## ordered Cd0.5Mg0.5S [Pmn2_1], -1.2% uniaxial strain along [001]
r2SCAN+D3(BJ)-ATM results
ε(0): 7

## Ga7P6As [R3m]
PBEsol results
speed of sound (shear waves, polycrystal): 3.446 km/s
θD from the mean sound velocity: 416.0 K

## CaCdHf2O6 [Imm2]
MS0 results
computed smallest direct gap: 3.406 eV

## ordered Ga0.625Al0.375Sb0.5As0.5 [Amm2]
B1WC results
computed band gap Eg: 0.9 eV

## CsGeF3 [R3c]
PBEsol results
E_f: -2.5 eV per atom

## Ag2ZnSiO4 [Pc], -1.5% biaxial strain in the (001) plane
PBEsol results
computed smallest direct gap: 0.702 eV

## Li3H3As2 [Pm]
PBEsol results
frequency of the lowest Γ-point optical mode (negative values denote imaginary frequencies): -182.3 1/cm
one-third of the trace of the high-frequency dielectric tensor: 5.281
zero-frequency electronic refractive index (directional average): 2.298

## orthorhombic SiS2 [Ibam], -1.5% uniaxial strain along [100]
r2SCAN+D3(BJ) results
V/N: 24 A^3/atom
lab value: unstrained SiS2 (Ibam): volume = 24.65 Å³/atom (diffraction)

## double perovskite K2LiInF6
PBEsol results
V/N: 14 A^3/atom

## FrNaSe [P4/nmm]
PBEsol results
ε(0): 10

## Rb3NaAuICl2 [Pm]
MACE-MPA-0+D3(BJ) (machine-learned potential) results
E_f: -1.5 eV per atom

## Ti6HfNb2In3 [Cmmm], +2.4% biaxial strain in the (001) plane
PET-OMat-S (machine-learned potential) results
remark: without LO-TO splitting
highest phonon wavenumber at q = 0 (without LO–TO splitting): 226 1/cm

## ordered YTe0.75Se1.25 [Fmm2]
r2SCAN results
density of states within about 0.4 eV of the Fermi energy: 0.156 states/eV per atom
highest zone-center phonon frequency of the computed cell: 192.0 1/cm

## Sc2ZnGeN4 [I-4], +1.6% biaxial strain in the (110) plane
PBEsol results
remark: without LO-TO splitting
highest phonon wavenumber at q = 0 (without LO–TO splitting): 671 1/cm

## ordered MgAs0.5P3.5 [P1], +1% biaxial strain in the (001) plane
r2SCAN results
computed smallest direct gap: 0.856 eV

## PtCu2Al [P4/mmm]
MS-B86bl results
computed band gap Eg: 0.0 eV

## 8H-SiC, +3% uniaxial strain along [1-100]
r2SCAN results
remark: without LO-TO splitting
highest phonon wavenumber at q = 0 (without LO–TO splitting): 954 1/cm
lab value: unstrained SiC (3-layer polytype, F-43m): highest zone-centre phonon = 795 cm⁻¹ (Raman)

## YLu2F3Br6 [C2/m], +0.5% uniaxial strain along [001]
CAM-B3LYP+SOC results
computed band gap Eg: 7.7 eV

## BaSrCd2Zn2 [P-3m1]
PET-OMAD-S (machine-learned potential) results
remark: without LO-TO splitting
highest phonon wavenumber at q = 0 (without LO–TO splitting): 131 1/cm

## YHfNbO6 [P-31c], on the lattice of LaHfNbO6
HSE06 results
computed band gap Eg: 5.1 eV

## fcc Cu
r2SCAN results
density of states within about 0.2 eV of the Fermi energy: 0.285 states/eV per atom
mean Fermi speed: 11.41 10⁵ m/s
unscreened plasma energy averaged over polarisation directions: 9.270 eV
direction-averaged ρλ: 6.568 10⁻¹⁶ Ω m²
lab value: plasma energy = 8.8 eV (Drude fit to optical data)

## Pt2Cd [P-3m1]
LDA results
density of states within about 0.2 eV of the Fermi energy: 0.527 states/eV per atom
mean Fermi speed: 6.253 10⁵ m/s

## MgAu2ZnAl [P3m1]
SevenNet-0 (machine-learned potential) results
V/N: 19 A^3/atom

## NaMg2AlS4 [I-42m], -1.2% biaxial strain in the (100) plane
r2SCAN results
remark: without LO-TO splitting
highest phonon wavenumber at q = 0 (without LO–TO splitting): 448 1/cm

## ordered Ga0.5Al0.5BSb2 [Pmm2]
r2SCAN results
V/N: 23 A^3/atom

## CoNi7 [Fm-3m], on the lattice of CoIr7
PBEsol results
frequency of the lowest Γ-point optical mode (negative values denote imaginary frequencies): 78.95 1/cm

## ordered PbSe0.5Te0.5 [R-3m], +1.5% biaxial strain in the (0001) plane
HISS+SOC results
remark: doubtful: the gap is so narrow that the bands may be crossed or inverted
computed smallest direct gap: 0.254 eV
lab value: unstrained PbSe0.5Te0.5 (alloy, Fm-3m): band gap = 0.3 eV (300 K, optical gap)

## Ba2CdH6 [Fm-3m]
HSE06 results
computed band gap Eg: 2.5 eV

## Ta2TiSi2C5 [P3m1], -4.5% biaxial strain in the (11-20) plane
r2SCAN results
(11-20) out-of-plane strain: 4.783 %

## BaO2 [Cmcm], -3.6% uniaxial strain along [010], other dimensions held
PBEsol results
frequency of the lowest Γ-point optical mode (negative values denote imaginary frequencies): 91.93 1/cm
one-third of the trace of the high-frequency dielectric tensor: 3.268
zero-frequency electronic refractive index (directional average): 1.808
lab value: unstrained BaO2 (I4/mmm): refractive index = 1.775 (at 589 nm, middle principal value)

## ZnSiGeO5 [C2/c]
PBEsol results
bulk modulus B0: 188 GPa

## Cu2ZnSnS3Se [P1]
WC results
remark: doubtful: the gap is so narrow that the bands may be crossed or inverted
computed smallest direct gap: 0.050 eV